Pt₂Ge [I4/mmm]
functional: r2SCAN meta-GGA
width of the hyperbolic region: 0.00 eV

Cu₂InGaTe₄ [I4̄2m]
functional: GW (G0W0 from HSE06)
calculated E_gap: 1.09 eV
measured: Cu2InGaTe4 (alloy, I-42d): band gap 1.27 eV (film, optical absorption)